Computed values

[r²SCAN+rVV10] cadmium sulfide in P4₂/mnm (remark: without LO-TO splitting): maximum zone-center phonon frequency (no LO-TO splitting) = 318 1/cm; vs measured: CdS (F-43m): highest zone-centre phonon = 246 cm⁻¹ (film, 4.1 nm, 100 K, in situ resonant Raman)